Simulation summary

Compound  Space group  System  experiment  Functional  Remark  Result
ordered Ge<sub>0.625</sub>Si<sub>0.375</sub>  P3m1  uniaxial strain ∥ [1-100]: +2.4%  -  GFN1-xTB (tight binding)  -  energy relative to the unstrained cell 4.227 meV/atom; uniaxial stress, positive in tension 2.413 GPa
Sn<sub>5</sub>CdO<sub>6</sub>  Pm  at the lattice parameters of Sn<sub>5</sub>ZnO<sub>6</sub>  -  rSCAN  -  calculated band gap 0.00 eV
klockmannite CuSe  -  uniaxial strain ∥ [0001]: +2%  -  PBE+D4  -  density of states within about 0.4 eV of the Fermi level 0.329 states/eV per atom
LiNbO3-type MgSiO<sub>3</sub>  -  uniaxial strain ∥ [0001]: +3%  unstrained MgSiO3 (Pbca): electronic permittivity 2.69 (along b, 60 K, polarised infrared reflectance); unstrained MgSiO3 (clinoenstatite): refractive index 1.66 (at 589 nm, single listed index); unstrained MgSiO3 (enstatite, Pbca): size of the birefringence 0.009 (single crystal, at 589 nm, natural mineral, gamma minus alpha)  GGA-PBE  -  lowest optical phonon at the zone centre (negative if imaginary) 273.4 cm⁻¹; mean electronic relative permittivity 3.402; long-wavelength refractive index (mean over directions) 1.845; birefringence (extraordinary less ordinary index) 0.032
Ge<sub>7</sub>C  R3  -  -  GFN1-xTB (tight binding)  without LO-TO splitting  highest zone-center phonon frequency 482 cm⁻¹
Na<sub>2</sub>Mg<sub>2</sub>NiGa  Fmmm  -  -  GGA-PBE  -  volume 21.2 Å³ per atom
WSeS  P-6m2  (0001)-plane biaxial strain: -1.2%  -  PBE+D3(BJ)  -  strain normal to the (0001) plane 0.422 %
ordered Sc<sub>0.5</sub>In<sub>0.5</sub>N  R-3m  -  -  GGA-PBEsol  -  mean electron effective mass 0.69 electron masses